Calculated properties

compound, space group, system, method, atomic volume [Å3/atom], experiment
Nb3CrC4, Pm-3m, (001)-plane biaxial strain: -2%, PET-OMat-S (machine-learned potential), 10.6, -
Li3AlP2, Ibam, -, DFT (r2SCAN), 16.4, -
CsNO3, Pmmn, (100)-plane biaxial strain: +2%, DFT (PBEsol), 17.7, unstrained CsNO3 (P31): volume = 18.00 Å³/atom (diffraction)
Mg3TaNb2N6, C2/m, -, r2SCAN+SOC, 10.4, -
zinc-blende AlAs, F-43m, -, DFT (r2SCAN), 22.9, volume = 22.67 Å³/atom (diffraction)
ordered Sn0.125Ge0.125Si0.75, Pm, -, GFN1-xTB (tight binding), 23.3, -
rutile GeO2, P42/mnm, -, SevenNet-l3i5+D3(BJ) (machine-learned potential), 9.6, volume = 9.26 Å³/atom (diffraction)
ZrWSi, Pnma, -, DFT (PBEsol), 16.5, -
HfNb3Ru2N6, P3m1, -, hybrid DFT (HSE06), 10.7, -
zinc-blende InP, F-43m, -, PET-OMAD-S (machine-learned potential), 25.4, volume = 25.03 Å³/atom (diffraction)
RbKNaSb, F-43m, -, hybrid DFT (HSE06), 34.8, -
TaN, I4_1md, (001)-plane biaxial strain: +1.6%, SevenNet-l3i5 (machine-learned potential), 11.2, unstrained TaN (P6/mmm): volume = 11.31 Å³/atom (diffraction)
BaSrCl4, P4/mmm, 1 + 1 superlattice, DFT (r2SCAN), 30.7, -
TlGa3Al2As6, P3m1, -, DFT (PBEsol), 23.9, -
Bi4As2Se3O, Cm, -, HISS, 27.0, -
HfTa4, C2/m, -, DFT (r2SCAN), 18.8, -
Ca2InSbO6, C2/m, -, hybrid DFT (HSE06), 12.6, -
ordered Ge0.5Si2.5C, Amm2, at p = 1.5 GPa, DFT (r2SCAN), 14.9, -
In5GaP4Sb2, C222, -, DFT (PBEsol), 27.2, -
W2RuAl, I4/mmm, -, DFT (r2SCAN), 14.9, -
Pd5AgSe, P4/mmm, -, DFT (r2SCAN), 16.2, -
La3RhAl3Sn2, P-62m, -, DFT (LDA), 23.4, -
ZrNbCN, P2_1/m, -, hybrid DFT (HSE06), 11.6, -
ordered Mg0.2Hg0.8S0.2Te0.8, I-4m2, -, N12, 32.9, -